DFT results

| Crystal | Space group | System | Method | V/N [Å³ per atom] | measured |
|---|---|---|---|---|---|
| Ti₇NiSi₈ | Cm | pressurized to 4 GPa | DFT-PBE | 14.3 | - |
| In₃AlN₂Sb₂ | Cmm2 | - | PET-MAD-S 1.6 (machine-learned potential) | 22.0 | - |
| YScAlN3 | P3m1 | +1% biaxial strain in the (0001) plane | MACE-MPA-0 (machine-learned potential) | 11.7 | - |
| Ge₃SiO₈ | C2/m | uniaxially strained by -0.8% along [100] | PBEsol+D3 | 9.1 | - |
| Mo₂S₃Se | P3m1 | - | rev-vdW-DF2 | 18.7 | - |
| InGaSeTe | Cm | - | DFT-PBEsol | 24.6 | - |
| Mg₃ZnO₄ | P4/mmm | pressurized to 5 GPa | PET-OMat-S (machine-learned potential) | 9.5 | - |
| Al2Rh | P4/mmm | - | PET-OMat-S (machine-learned potential) | 16.9 | - |
| SnCO₄ | P4/nbm | - | MACE-MPA-0 (machine-learned potential) | 9.3 | - |
| AgAsSe₂ | R-3m | - | PET-OMat-S (machine-learned potential) | 21.8 | volume 22.54 Å³/atom (diffraction) |
| TaMoN₂ | P3m1 | uniaxially strained by -0.5% along [0001] | DFT-r2SCAN | 10.4 | - |
| Sr₂H₂ClBr | P4mm | - | PET-OMAD-S (machine-learned potential) | 19.9 | - |